First-principles data

Gd2CoIr5Pt4 in Immm | MACE-MPA-0 (machine-learned potential) | V/N: 17.6 Å³ per atom
ZrNbC2 in R3m | r2SCAN | lowest optical-branch frequency at the BZ center (negative for an imaginary mode): 150.0 cm-1
Hf4RhIn in #123, under biaxial strain of +2.4% in the (001) plane, other dimensions fixed | PET-OMAD-S (machine-learned potential) | lowest optical-branch frequency at the BZ center (negative for an imaginary mode): 51.27 cm-1
CuSn in #191 | AM05 | V/N: 18.7 Å³ per atom; vs lab value: CuSn (P63/mmc): volume 19.33 Å³/atom (diffraction)
ordered Sc3Bi2Se0.5S0.5 in #12 | SCAN (remark: doubtful: it includes the strain energy of another functional's geometry) | E_f: -1.14 eV/atom
ordered ScW0.5Mo0.5 in #99 | r2SCAN+SOC | density of states within about 0.2 eV of the Fermi energy: 0.760 states/eV per atom | avg. Fermi velocity vF: 3.275 10⁵ m/s
ordered Ta0.5Nb0.5PtPd4 in #12 | PBEsol | density of states within about 0.4 eV of the Fermi energy: 0.659 states/eV per atom
MoSi3C4 in #8 | r2SCAN | density of states within about 0.2 eV of the Fermi energy: 0.246 states/eV per atom
InS in #166 | PET-OMat-S (machine-learned potential) (remark: doubtful: it includes the strain energy of another functional's geometry) | E_f: -0.53 eV/atom; vs lab value: InS (Pnnm): formation enthalpy -138.1 kJ/mol (298.15 K)
Li3SbS4 in #121 | PBEsol | V/N: 21.4 Å³ per atom
SrAu2Cd in R-3m | PBEsol | C13: 29.79 GPa | C33: 54.97 GPa | C44: 20.98 GPa | orientationally averaged unscreened plasma frequency: 5.936 eV | ωp (basal plane): 6.749 eV | directionally averaged resistivity–mean free path product: 13.77 10⁻¹⁶ Ω m²
ordered CuGaSe1.5S0.5 in #5, under an applied pressure of 2 GPa | evGW0@r2SCAN | calculated bandgap: 1.26 eV; vs lab value: CuGaSe1.5S0.5 (alloy, I-42d) at ambient pressure: optical gap 1.67 eV (absorption)
Sr2CaZn in #99 | HISS | density of states within about 0.2 eV of the Fermi energy: 0.990 states/eV per atom | avg. Fermi velocity vF: 2.786 10⁵ m/s
Mg2CdO3 in #47 | HSE06 | calculated direct gap Eg,dir: 3.246 eV
Cu3SbTe4 in #121 | LDA | lowest optical-branch frequency at the BZ center (negative for an imaginary mode): 46.21 cm-1
ZrSc5C3 in #8 | PET-OMat-S (machine-learned potential) | E_f: -0.51 eV/atom